We ran DSH on a neutral Se vacancy (next to 1 Be and 3 Zn) in Be2CdZn2Se5 (R3m) (40-atom cell) and found that its computed widest gap near the Fermi level is 2.217 eV and its computed gap between filled and empty levels is 2.217 eV.
We ran HSE06 on In3Al2PSb4 (R3m) and found that its computed widest gap near the Fermi level is 0.293 eV and its computed gap between filled and empty levels is 0.293 eV.
When orthorhombic Cs₂HgClBr₃ (Immm, no. 71) is calculated with r²SCAN, the computed widest gap near the Fermi level is 1.597 eV and the computed gap between filled and empty levels is 1.597 eV.
When InGa2Al3Sb6 (Pm) is calculated with HSE06, the computed widest gap near the Fermi level is 1.270 eV and the computed gap between filled and empty levels is 1.270 eV.
When a neutral K vacancy (10-fold site) in K3OBr (P4/mbm) (30-atom cell) is calculated with optPBE-vdW, the computed widest gap near the Fermi level is 1.192 eV and the computed gap between filled and empty levels is 0.000 eV.
We ran GAM on Ga substituting for As in Sb2AsS2 (C2/m) (25% Ga) and found that its computed widest gap near the Fermi level is 0.514 eV and its computed gap between filled and empty levels is 0.514 eV.
We ran optB86b-vdW on monoclinic AgCrO₃F (C2/m, no. 12) and found that its computed widest gap near the Fermi level is 1.371 eV and its computed gap between filled and empty levels is 1.371 eV.
We ran LC-ωPBE on zircon (ZrSiO₄) and found that its computed widest gap near the Fermi level is 12.25 eV and its computed gap between filled and empty levels is 12.25 eV. In experiments on it, the band gap is 6.5 eV (body-centred tetragonal, approximate).
When Pb replacing Al (site 3 of 3) in orthorhombic Al₄CO₄ (Cmc2₁, no. 36) (x_Pb = 12.5%) is calculated with HSE06, the computed widest gap near the Fermi level is 1.567 eV, the computed gap between filled and empty levels is 1.567 eV, the net spin moment of the cell is 1 μB and the largest spin moment on one atom is 0.368 μB.
We ran HSE06 on Rh replacing Zr (8-fold site) in tetragonal Zr₃GeO₈ (I4̄2m, no. 121) (substitution level 1/6) and found that its computed widest gap near the Fermi level is 1.661 eV, its computed gap between filled and empty levels is 1.569 eV, its net spin moment of the cell is 1 μB and its largest spin moment on one atom is 0.699 μB.
We ran DD-r²SCANH on cubic Cs₂OsZnC₆N₆ (Fm3̄m, no. 225) and found that its computed widest gap near the Fermi level is 6.851 eV and its computed gap between filled and empty levels is 6.851 eV.
When Se substituting for Te in Ga2S2Te (I41md) (1 in 6) is calculated with PBEsol, the computed widest gap near the Fermi level is 1.963 eV and the computed gap between filled and empty levels is 1.963 eV.
When triclinic barium lanthanum ruthenium oxide (Ba₂LaRuO₆) (P1̄, no. 2) is calculated with HSE06 (remark: not the ground state), the computed widest gap near the Fermi level is 2.205 eV, the computed gap between filled and empty levels is 2.205 eV and the largest spin moment on one atom is 1.885 μB. Measurements on it find an ordered moment of 1.96 μB (powder, for Ru, neutron diffraction).
When Te substituting for S (site 2 of 4) in HgZn2S3 (R3) (1 in 24) is calculated with HSE06, the computed widest gap near the Fermi level is 1.946 eV and the computed gap between filled and empty levels is 1.946 eV.
When Al replacing Ga (site 2 of 2) in triclinic GaSH (P1, no. 1) (substitution level 1/8) is calculated with LMBJ, the computed widest gap near the Fermi level is 2.993 eV and the computed gap between filled and empty levels is 2.993 eV.
When Pb replacing Al (site 1 of 2) in triclinic indium gallium aluminum antimonide (In₂GaAl₃Sb₆) (P1, no. 1) (substitution level 1/9) is calculated with HSE06, the computed widest gap near the Fermi level is 0.723 eV and the computed gap between filled and empty levels is 0.000 eV.